Formula & Symmetry & Case & Method & Remark & Result & experiment \\
\hline
CrB-type BV & - & - & PBEsol & - & magnetic moment per atom 0.00 μB per atom & - \\
Mg2N4SiSn & I-4 & - & r²SCAN & - & shear modulus G 84 GPa; elastic modulus (E) 214 GPa & - \\
LiZn2InS4 & I-42m & - & HSE06+D3 & - & enthalpy of formation -1.03 eV/atom & - \\
β-SeO2 & Pmc21 & - & r2SCAN+rVV10 & - & enthalpy of formation -0.75 eV/atom & SeO2 (P42/mbc): formation enthalpy -231 kJ/mol (298 K) \\
GaLaSe2 & Pm & - & r2SCAN+rVV10 & - & magnetic moment per atom 0.00 μB per atom & - \\
MgP4 & P21/c & - & HSEsol & - & computed E_g^dir 1.20 eV; density 2.56 g/cc; decomposition energy (negative if stable) -106 meV/atom & density 2.56 g/cm³ (CdP4 type, powder, directly measured density) \\
ordered Ge0.25Si0.75Te & R3m & - & r2SCAN+rVV10 & - & phonon mean free path at 50% cumulative lattice thermal conductivity at 300 K (BTE, r2SCAN) 21.2 nm; 4-phonon to total scattering rate ratio for heat-carrying modes (phonon BTE, r2SCAN, 300 K) 10.8 % & - \\
NaNb3O8 & Ibam & - & r²SCAN & - & density 5.33 g/cc; decomposition energy (negative if stable) 13 meV/atom; cohesive energy E_c 6.43 eV/atom & - \\
rutile GeO2 & P42/mnm & - & HSE06 & - & computed energy gap 3.82 eV & band gap 4.68 eV (rutile) \\
CuMn3Ni2O24P6 & R3 & - & r²SCAN & - & shear modulus G 51 GPa; elastic modulus (E) 135 GPa & - \\
Nb2O3 & C2/c & - & r²SCAN & - & Drude plasma frequency calculated with r2SCAN 1.95 eV; r2SCAN resistivity of a square wire of width 8 nm at 300 K 82.3 μΩ-cm; phonon-limited resistivity at 77 K from the Ziman formula (r2SCAN) 4.99 μΩ-cm; τ_Drude (300 K, r2SCAN) 19.0 fs; phonon-limited temperature coefficient of resistivity α (r2SCAN, 300 K) 0.455 % per K; electrical resistivity anisotropy ratio (max/min) 4.48 & - \\
AuPd2Zr2 & Cmcm & - & r²SCAN & - & width of the hyperbolic energy window 0.00 eV; CIELAB chroma 4; lightness index L* 71; redness (a*) 3; CIE b* 2; lowest plasma energy E_p over electric-field directions 3.31 eV & - \\
Y4SbTe3 & Pm-3m & - & r2SCAN, with independent particles & - & extinction coefficient k of the film at 365 nm 1.15; refractive index n of the film at 365 nm 2.61 & - \\
Al2H2Sr & P-3m1 & - & r²SCAN & - & V/N 16.9 Å^3/atom & volume 16.75 Å³/atom (diffraction) \\
KMo3S3 & P63/m & - & r2SCAN+rVV10 & - & enthalpy of formation -0.94 eV/atom & - \\
GeHRb & P21/m & - & r²SCAN & - & computed E_g^dir 0.79 eV & - \\
KPd3Tl2 & P6/mmm & - & r²SCAN & - & shear modulus G 33 GPa; elastic modulus (E) 86 GPa & - \\
CaPo & Fm-3m & - & AMSET without the carriers' screening of phonons (r2SCAN's bands fitted to HSE06's, with spin-orbit coupling) & - & relative contribution of polar optical phonons to electron scattering in the pure crystal at 900 K 97 %; ratio of the maximum n-type power factor along the best axis to the worst-axis power factor at the same carrier concentration (AMSET, 900 K) 1.0; n-type PF_max at 900 K (AMSET, best axis) 16.8 μW/(cm K²); electron conductivity σ_n at 900 K (10¹⁹ electrons/cm³, AMSET) 24 S/cm; μ_e (n = 10¹⁹ cm⁻³, 900 K, AMSET) 15 cm² V⁻¹ s⁻¹ & - \\
AlC3NSi3 & Pm & - & r²SCAN & - & density 3.23 g/cc; decomposition energy (negative if stable) 59 meV/atom; cohesive energy E_c 6.23 eV/atom & - \\
YNiC2 & Amm2 & - & r²SCAN & - & V/N 12.1 Å^3/atom & - \\
CaMoO4 & C2/m & - & HSE06 & without LO-TO splitting & highest phonon wavenumber at q = 0 (without LO–TO splitting) 998 cm⁻¹ & CaMoO4 (I41/a): highest zone-centre phonon 879 cm⁻¹ (spontaneous Raman) \\
PbTaS2 & P-6m2 & (0001) surface & r²SCAN & - & surface energy σ 0.41 J m⁻² & - \\
LiNbO2 & P63/mmc & - & r²SCAN & - & r2SCAN phonon thermal conductivity in the a direction at 300 K from Boltzmann transport theory 27.52 W m-1 K-1; r2SCAN lattice thermal conductivity κ_L in the b direction at 300 K from the phonon Boltzmann equation 27.52 W m-1 K-1; lattice contribution to the c-axis thermal conductivity at 300 K from Boltzmann transport theory at the r2SCAN level 5.32 W m-1 K-1; phonon mean free path at 50% cumulative lattice thermal conductivity at 300 K (BTE, r2SCAN) 21.7 nm; isotope-pure κ_ph at T = 300 K, averaged over directions (BTE, r2SCAN) 20.41 W m-1 K-1; 4-phonon to total scattering rate ratio for heat-carrying modes (phonon BTE, r2SCAN, 300 K) 15.4 % & - \\
ZrSiO4 & I41/amd & - & PBE0 & - & computed energy gap 7.27 eV & band gap 6.5 eV (body-centred tetragonal, approximate) \\